First-principles data

Crystal	Symmetry	Case	Functional	Remark	Result	measured
Ti2GeSi3	P2/c	-	DFT-PBEsol	-	N(E) within ~0.4 eV of EF 0.355 states/eV per atom	-
titanium nitride	-	-	MACE-MPA-0 (machine-learned potential)	-	B0 242 GPa	bulk modulus = 288 GPa (rock salt (B1))
Ti3Co5	Im-3m	-	PW91	-	calculated E_gap 0.00 eV	-
hafnium silicate	C2/m	-	DFT-PBE	-	calculated Eg^dir 4.290 eV	-
W2ReO9	P-3m1	(0001)-plane biaxial strain: +2.4%	DFT-PBEsol	-	average volume per atom 13.9 Å^3/atom	-
indium phosphide	-	+1.6% uniaxial strain parallel to [001]	GFN1-xTB (tight binding)	-	average volume per atom 26.8 Å^3/atom	unstrained InP (F-43m): volume = 25.03 Å³/atom (diffraction)
B2NSb	P-6m2	-	rev-vdW-DF2	-	average volume per atom 15.6 Å^3/atom	-
HgZn4S5	R3m	-	DFT-PBEsol	-	frequency of the lowest Γ-point optical mode (negative values denote imaginary frequencies) 27.16 cm-1	-
beta-gallium nitride	-	+2.4% uniaxial strain parallel to [001]	DFT (LDA)	-	calculated E_gap 1.71 eV	unstrained GaN (zincblende, F-43m): band gap = 3.23 eV (direct, modulated photoreflectance)
TiNbV2N4	P3m1	-1.5% biaxial strain in the (0001) plane	DFT-PBEsol	-	length of lattice vector a 3.416 Å; unit cell dimension c 8.322 Å; ρ 5.896 g/cm³; ⟨dNN⟩ 1.972 Å; min. V–1NN distance 1.971 Å; longest V bond length in the first coordination shell 2.134 Å	-
Ga2AlP3	P3m1	+2.4% biaxial strain in the (0001) plane, other dimensions held	PBE+D4	-	energy difference ΔE with respect to the unstrained lattice 14.86 meV atom⁻¹; mean in-plane stress σ∥ (positive = tensile) 4.683 GPa	-
Pb2CuZnO4	P4/mmm	-	DFT-PBE	-	E_f -0.84 eV per atom	-
β-LiAl	Fd-3m	-2% biaxial strain in the (111) plane	DFT-r2SCAN	-	N(E) within ~0.2 eV of EF 0.131 states/eV per atom; energy difference ΔE with respect to the unstrained lattice 5.695 meV atom⁻¹; mean in-plane stress σ∥ (positive = tensile) -2.998 GPa	-
chalcopyrite zinc germanium arsenide	I-42d	(110)-plane biaxial strain: -1%	HSE06@PBE	-	calculated E_gap 0.98 eV	unstrained ZnGeAs2 (I-42d): band gap = 1.15 eV
NaSr2SiI	P4mm	+1% uniaxial strain parallel to [001]	DFT-PBEsol	-	frequency of the lowest Γ-point optical mode (negative values denote imaginary frequencies) 42.82 cm-1	-
lithium fluoride	-	-1% uniaxial strain parallel to [001]	GW (G₀W₀@PBE)	-	calculated Eg^dir 13.32 eV	unstrained LiF (Fm-3m): band gap = 14.2 eV (single crystal, direct)
NbMo3S7Se	P3m1	(0001)-plane biaxial strain: -0.5%	rev-vdW-DF2	doubtful	N(E) within ~0.4 eV of EF 0.189 states/eV per atom	-
In3GaTe4	I422	(110)-plane biaxial strain: -1.5%	DFT-PBEsol	-	energy difference ΔE with respect to the unstrained lattice 3.125 meV atom⁻¹; mean in-plane stress σ∥ (positive = tensile) -1.145 GPa	-
PbTiCl6	R3	+2% biaxial strain in the (0001) plane	rev-vdW-DF2	-	length of lattice vector a 6.933 Å; ρ 3.433 g/cm³; ⟨dNN⟩ 2.420 Å; min. Cl–1NN distance 2.334 Å; longest Cl bond length in the first coordination shell 2.392 Å	-
ZrCoP	F-43m	-	HSEsol	-	calculated E_gap 1.95 eV	-
Cd3S2Se	Cm	-	DFT-r2SCAN	-	E_f -0.78 eV per atom	-
Ni2Cu3Al3	C2/m	-	DFT-r2SCAN	-	average volume per atom 12.2 Å^3/atom	-
Ba3LaPb2	Immm	-	DFT-PBEsol	-	N(E) within ~0.2 eV of EF 1.000 states/eV per atom; Hill-averaged shear modulus GH 12.35 GPa; modulus of elasticity (Hill average) 31.72 GPa	-
thallium gallium telluride	I4/mcm	-3% uniaxial strain parallel to [001]	DFT-PBE	-	average volume per atom 31.7 Å^3/atom	unstrained TlGaTe2 (I4/mcm): volume = 30.48 Å³/atom (diffraction)